DFT results

- BaPb₂NiO₆ (space group P-31m, trigonal): PBE V/N 17.7 Å³ per atom
- Rb2V2O5 (space group C2/m): r2SCAN+rVV10 V/N 15.7 Å³ per atom
- AlB2-type NbB₂ (space group P6/mmm, hexagonal), spin-paired calculation: r2SCAN V/N 9.2 Å³ per atom
- K₂MgF₄ (space group I4/mmm, tetragonal): r2SCAN0 V/N 14.5 Å³ per atom
- ScMn3FePt5 (space group I41md): r2SCAN V/N 15.1 Å³ per atom
- CaCoPH (space group P4/nmm): r2SCAN V/N 13.9 Å³ per atom
- YScS₃ (space group Pnma, orthorhombic): PBE V/N 21.4 Å³ per atom
- BeP₂O₆ (space group C2, monoclinic): r2SCAN V/N 11.1 Å³ per atom [experimental value: BeP2O6 (P21/c): volume = 11.51 Å³/atom (diffraction)]
- TiAs (space group P63/mmc): r2SCAN+rVV10 V/N 17.1 Å³ per atom
- WICl₃ (space group Immm, orthorhombic): HSEsol V/N 27.6 Å³ per atom
- Gd2CF2 (space group P-3m1): r2SCAN+rVV10 V/N 15.3 Å³ per atom
- MnV₄O₅ (space group P2₁/m, monoclinic): r2SCAN+U V/N 10.2 Å³ per atom
- AgO (space group C2/m): PBE V/N 14.4 Å³ per atom [experimental value: AgO (C2/c): volume = 13.33 Å³/atom (diffraction)]
- Cs3RbAu4 (space group P-3m1): HSEsol V/N 37.6 Å³ per atom
- La₂Fe₅Co₉Zn₃ (space group R3m, rhombohedral): r2SCAN V/N 14.0 Å³ per atom
- LaFe2Ge2 (space group I4/mmm): PBE V/N 17.7 Å³ per atom
- RbNi₄As₂ (space group R-3m, rhombohedral): r2SCAN V/N 17.2 Å³ per atom
- naldrettite (Pd₂Sb): r2SCAN V/N 17.6 Å³ per atom
- Cs₂CuSb (space group Cmcm, orthorhombic): r2SCAN V/N 40.6 Å³ per atom
- La₂O₂(TeO₃) (space group P-1, triclinic): PBE V/N 16.4 Å³ per atom
- AgTe3 (space group P21/c): r2SCAN V/N 32.3 Å³ per atom [experimental value: AgTe3 (R3m): volume = 28.44 Å³/atom (diffraction)]
- Li₇ZrN₂ (space group P-3m1, trigonal): r2SCAN V/N 16.4 Å³ per atom
- KNaO (space group P4/nmm): r2SCAN+U V/N 16.2 Å³ per atom
- CsMg₂Au₂ (space group I4/mmm, tetragonal): PBE V/N 31.5 Å³ per atom